First-principles data

K2UF6 in P-62m, neutral H interstitial, 27-atom cell by PBEsol → largest displacement magnitude among host-lattice atoms 0.536 Å
hexagonal SrTa4O11 in No. 182 by HSE06 (remark: doubtful: it includes the strain energy of another functional's geometry) → formation energy from the elements -3.06 eV/atom
tetragonal Ta2NbMo5 in No. 139 by r2SCAN → formation energy from the elements -0.16 eV/atom
rhombohedral In3GaP4 in No. 160, Sb on the P site (site 4 of 8), 1 in 24 by HSE06 → calculated maximum gap around the Fermi energy 0.974 eV, calculated E_gap (HOMO-LUMO) 0.974 eV; vs observed: In0.75Ga0.25P (P63mc): band gap = 1.6 eV (nanostructure, 10 K, photoluminescence assigned to band-to-band emission)
tetragonal Nb2PtRh5 in No. 123, far pair by r²SCAN+SOC (remark: doubtful: the average over energy may be far from the value at the Fermi level itself, and can even change the other way) → density of states within about 0.4 eV of the Fermi energy 0.572 states/eV per atom
trigonal IrGe4 in No. 152, Cd on the Ge site (site 2 of 3), 1 in 24 by rev-vdW-DF2 → density of states within about 0.4 eV of the Fermi energy 0.289 states/eV per atom
monoclinic Ba5Bi2O2 in No. 12, Se on the Bi site, 1 in 8 by r2SCAN → calculated maximum gap around the Fermi energy 0.821 eV, calculated E_gap (HOMO-LUMO) 0.184 eV
TiTaSn4 in I4/mcm, neutral Sn-on-Ti antisite, 24-atom cell, from the pure elements by PBEsol → energy of formation 0.97 eV
orthorhombic Ag3PS4 (silver orthothiophosphate) in No. 31, Sb on the P site, 1 in 4 by HSE06 (remark: doubtful: it includes the strain energy of another functional's geometry) → energy of substitution 0.81 eV
tetragonal Ti2MnPt2CuAl2 in No. 115, neutral missing Pt atom (site 2 of 2), 32-atom cell by r²SCAN+SOC → density of states within about 0.4 eV of the Fermi energy 0.382 states/eV per atom
chalcopyrite silver aluminium diselenide in No. 122, Ti on the Al site, 1 in 10 by HSE06 (remark: doubtful: it includes the strain energy of another functional's geometry) → energy of substitution -0.19 eV
hexagonal NbAu2 in No. 191, Ag on the Nb site, 1 in 9 by PBEsol → density of states within about 0.4 eV of the Fermi energy 0.402 states/eV per atom
hexagonal MnIr3 in No. 194 by SevenNet-0 (machine-learned potential) (remark: not the ground state) → formation energy from the elements -0.15 eV/atom
cubic RhPdCuIn in No. 216 by LDA → density of states within about 0.4 eV of the Fermi energy 0.334 states/eV per atom
monoclinic FeCr2Se4 in No. 12, (110) slab, 13.6 Å film by LDA → density of states within about 0.2 eV of the Fermi energy 0.868 states/eV per atom, spin polarisation near the Fermi level -6.71 %, largest on-site spin moment 3.107 μB
triclinic ZrTiMo2C4 in No. 2, Hf on the Zr site, 1 in 4 by HSE06 → density of states within about 0.4 eV of the Fermi energy 0.242 states/eV per atom
AgCuZn2 in R-3m, (11-20) surface, 4.1 Å film by r2SCAN → workfunction 3.88 eV
trigonal WMoSi2C4 in No. 156, (11-20) slab, 7.7 Å film by optB88-vdW → electron affinity χ 4.71 eV
tetragonal TaFePt2 in No. 123, Ni on the Fe site, 1 in 8 by r2SCAN (remark: doubtful: it includes the strain energy of another functional's geometry) → energy of substitution -0.24 eV
triclinic In6P2As3Sb in No. 1, Si on the P site (site 1 of 2), 1 in 4 by BEEF-vdW (remark: doubtful: it includes the strain energy of another functional's geometry) → energy of substitution 1.33 eV
IrCu3Al6 in P3m1, (11-20) surface, 4.1 Å film by PET-OMAD-S (machine-learned potential) → surface formation energy 1.40 J/m^2
Ca3ScCoO6 in R-3c, Mg substituting for Co, 1 in 4 by BLYP → total spin magnetic moment of the cell 1 μB, largest on-site spin moment 0.336 μB
monoclinic Ca3Pt2Ga9 in No. 12, neutral missing Ca atom (12-fold site), 28-atom cell by PBEsol → density of states within about 0.4 eV of the Fermi energy 0.332 states/eV per atom
orthorhombic Y2Ni4GeSb3 in No. 21 by r2SCAN → density of states within about 0.4 eV of the Fermi energy 0.442 states/eV per atom
hexagonal V2ZnN in No. 194, (10-10) slab, 5.0 Å film by r2SCAN → density of states within about 0.2 eV of the Fermi energy 0.804 states/eV per atom
BaCu4Se3 in Cmcm, As substituting for Se (6-fold site), 1 in 12 by N12 (remark: doubtful: it includes the strain energy of another functional's geometry) → energy of substitution 0.71 eV
tetragonal MoNi9Ga2 in No. 123, neutral missing Mo atom, 48-atom cell by BEEF-vdW → density of states within about 0.4 eV of the Fermi energy 0.929 states/eV per atom, spin polarisation near the Fermi level -12.20 %, total spin magnetic moment of the cell 3.117 μB, largest on-site spin moment 0.149 μB
cubic AgSnSb in No. 216, (110) slab, 9.5 Å film by HSE06 → workfunction 4.55 eV
monoclinic Ta2MoWSe8 in No. 6 by rev-vdW-DF2 → calculated band gap Eg 0.00 eV
trigonal Ba3InSb2O9 in No. 164, Cs on the Ba site (site 1 of 2), 11.1% Cs by r2SCAN → length of lattice vector a 5.900 Å, cell length c 7.200 Å, average nearest-neighbor distance at the 12-coordinate dopant site 3.039 Å, relative variation of the volume per atom -0.889 %
MgZrZn2, (110)-oriented film, about 9 Å thick, with Li for the outermost Mg by HISS → calculated band gap Eg 0.00 eV
PdPtPTe3 in C2/m by MACE-MPA-0 (machine-learned potential) → polycrystalline transverse sound velocity 1.562 km/s, Debye temperature derived from elastic moduli 179.0 K